Crystal, Symmetry, Case, Theory, Result, lab value
SnSb2Te4, #166, -, rVV10, V/N 33.7 Å3/atom, volume = 31.94 Å³/atom (diffraction)
D022-TiGa3, I4/mmm, -, r²SCAN, DOS near EF (about ±0.2 eV) 0.334 states/eV per atom; ⟨vF⟩ 5.980 10⁵ m/s, -
IrRu2NiGe2, #115, "(001) surface plane, 12.5 Å slab", PBE, mean nearest-neighbor separation 2.524 angstrom; geometric slab thickness excluding atomic radii 10.09 angstrom; shortest interatomic distance d_min 2.413 angstrom, -
ordered GaS0.5Se0.5, #187, -, r2SCAN+D3(BJ), Hill-averaged shear modulus GH 20.79 GPa; Hill-averaged Young's modulus 51.64 GPa; elastic stiffness c11 112.9 GPa; elastic stiffness c12 29.79 GPa; elastic stiffness c13 9.99 GPa; elastic stiffness c33 33.22 GPa, -
GaN, -, "(110) thin film, ca. 8 Å thick, outermost gallium exchanged for indium", LAK, electron affinity χ 4.49 eV, -
wurtzite MgSe, -, -, LDA, V/N 25.9 Å3/atom, -
InGaNAs, P3m1, -, PET-OMAD-S (machine-learned potential), Hill-averaged shear modulus GH 35.90 GPa; Hill-averaged Young's modulus 94.80 GPa; elastic stiffness c11 155.4 GPa; elastic stiffness c12 63.63 GPa; elastic stiffness c13 43.10 GPa; elastic stiffness c33 181.8 GPa, -
In2NSb, #160, "(11-20) surface plane, 7.8 Å slab", PBEsol, DOS near EF (about ±0.2 eV) 0.156 states/eV per atom, -
HfZrPtS6, -, "neutral Hf vacancy in a sheet, 36-atom cell", HSE06@PBE, electron affinity χ 6.51 eV, -
V2C, #164, "(10-10) surface plane, 5.0 Å slab", PBEsol, DOS near EF (about ±0.2 eV) 1.305 states/eV per atom, -
HfO2, -, "(010) thin film, ca. 8 Å thick, outermost hafnium exchanged for zirconium", PBEsol, mean nearest-neighbor separation 2.011 angstrom; vertical height h between the lowest and highest atoms 6.780 angstrom; dNN between a substituted site and the rest of the film 1.925 angstrom, -
Mo2CuAl5, P4/mmm, "neutral B interstitial, 32-atom cell", PW91, DOS near EF (about ±0.4 eV) 0.205 states/eV per atom, -
In2NP, #31, -, PBEsol, V/N 19.8 Å3/atom, -
LiOsO3, #167, -, r²SCAN, V/N 9.8 Å3/atom, -
alpha-cristobalite GeO2, P41212, "N substituting for O, 1 in 16", PBE, energy of substitution 4.30 eV, -
Li2TaNbO6, R3, "neutral Nb-on-Ta antisite, 40-atom cell, from the pure elements", PET-OMat-S (machine-learned potential), formation enthalpy 1.14 eV, -